formula  space group  case  theory  remark  result  lab value
H6O2ICl  R3m  -  HSE06+D3  -  highest zone-centre vibration of the computed cell 3096 cm⁻¹; energy of mixing from H3OI and H3OCl in the R3m structure 7.599 meV/atom  -
Mo3W4  R3m  -  DFT-PBEsol  without LO-TO splitting  highest zone-center phonon 236 cm⁻¹  -
W3N2  R-3c  -  DFT-PBEsol  -  formation energy -0.2 eV per atom  -
PdSnS2  R-3m  -  DFT (r2SCAN)  -  formation energy -0.3 eV per atom  -
BeS  P42/mnm  +1.5% isotropic strain within the (001) plane  PET-MAD-S 1.6 (machine-learned potential)  -  mean lattice thermal conductivity at 300 K 67.00 W/(m K); lattice thermal conductivity across the c axis at 300 K 53.36 W/(m K); lattice thermal conductivity along the c axis at 300 K 94.29 W/(m K); mean lattice thermal conductivity at 300 K with a single isotope of each element 70.05 W/(m K)  -
HfAgGa2  P4/mmm  -  SCAN  -  density of states within about 0.2 eV of the Fermi level 0.297 states/eV per atom  -
In2AlGaSe6  P1  -  PET-OMat-S (machine-learned potential)  -  transverse speed of sound in a polycrystal 1.790 km/s; elastic Debye temperature 192.3 K  -
CuMoNbTi  F-43m  -  DFT-PBEsol  -  lowest optical phonon at the zone centre (negative if imaginary) 173.2 cm⁻¹  -
Ir2PtTi3  P4/mmm  +2.4% isotropic strain within the (001) plane  hybrid DFT (HSE06)  -  calculated band gap 0.0 eV  -
HgPb3S2Se2  R3m  -  DFT-PBEsol  without LO-TO splitting  highest zone-center phonon 220 cm⁻¹  -
Ag2Ni3As  R-3m  -  DFT-PBEsol  -  density of states within about 0.2 eV of the Fermi level 0.682 states/eV per atom; shear modulus (Hill average) 58.49 GPa; Young's modulus (Hill average) 156.9 GPa; elastic constant C11 222.3 GPa; elastic constant C12 122.5 GPa; elastic constant C13 124.5 GPa  -
Cu2Si  Fm-3m  -  DFT (LDA)  -  volume 13 Å³ per atom  -
CdS  P42/mnm  -3.6% uniaxial strain along [110]  DFT (r2SCAN)  without LO-TO splitting  highest zone-center phonon 315 cm⁻¹  CdS (F-43m): highest zone-centre phonon 246 cm⁻¹ (film, 4.1 nm, 100 K, in situ resonant Raman)
HfPd2Si2  I4/mmm  -  PET-OMAD-S (machine-learned potential)  doubtful: the cell is unstable against strain in DFT  elastic constant C44 72.94 GPa; Poisson's ratio (Hill average) 0.351; longitudinal speed of sound in a polycrystal 5.105 km/s; transverse speed of sound in a polycrystal 2.449 km/s; elastic Debye temperature 330.0 K  -
2H-Se2W  P63/mmc  +1.5% isotropic strain within the (0001) plane  rev-vdW-DF2  -  lowest optical phonon at the zone centre (negative if imaginary) 22.03 cm⁻¹  -
V2O  P-3m1  -  DFT-PBEsol  -  resistivity times mean free path, ρλ (in the basal plane) 9.106 10⁻¹⁶ Ω m²; resistivity times mean free path, ρλ (along c) 36.21 10⁻¹⁶ Ω m²  -
Ga2MnPt3  P-3m1  -  SevenNet-0 (machine-learned potential)  not the ground state  formation energy -0.5 eV per atom  -
GaSiSrZn2  I4mm  ε_[100] = +1.6%, uniaxial  MACE-MPA-0 (machine-learned potential)  -  energy relative to the unstrained cell 1.348 meV/atom; uniaxial stress, positive in tension 1.333 GPa  -
BGaNSb  P3m1  +2.4% isotropic strain within the (0001) plane  DFT (r2SCAN)  -  density of states within about 0.2 eV of the Fermi level 0.122 states/eV per atom; Drude plasma energy (along c) 1.813 eV; resistivity times mean free path, ρλ (mean over directions) 41.82 10⁻¹⁶ Ω m²; resistivity times mean free path, ρλ (in the basal plane) 32.88 10⁻¹⁶ Ω m²; energy relative to the unstrained cell 14.58 meV/atom; mean in-plane stress, positive in tension 6.076 GPa  -
Ba2F6Mg  I4/mmm  -  PET-MAD-S 1.6+D3(BJ) (machine-learned potential)  -  formation energy -4.1 eV per atom  -
Ag5Sc  F-43m  -  hybrid DFT (HSE06)  -  bulk modulus 87 GPa  -
AlGa4InP6  P3m1  -  HISS  -  elastic constant C13 44.66 GPa; elastic constant C33 192.1 GPa; elastic constant C44 49.56 GPa; Poisson's ratio (Hill average) 0.246; Vickers hardness (empirical estimate) 8.495 GPa; longitudinal speed of sound in a polycrystal 6.444 km/s  -
AlSb  F-43m  -0.75% biaxial strain in the (110) plane  DFT (r2SCAN)  -  volume 29 Å³ per atom  unstrained AlSb (F-43m): volume 28.86 Å³/atom (diffraction)
Ca3Nb2O9Sr  P-3m1  -  DFT-PBEsol  without LO-TO splitting  highest zone-center phonon 872 cm⁻¹  -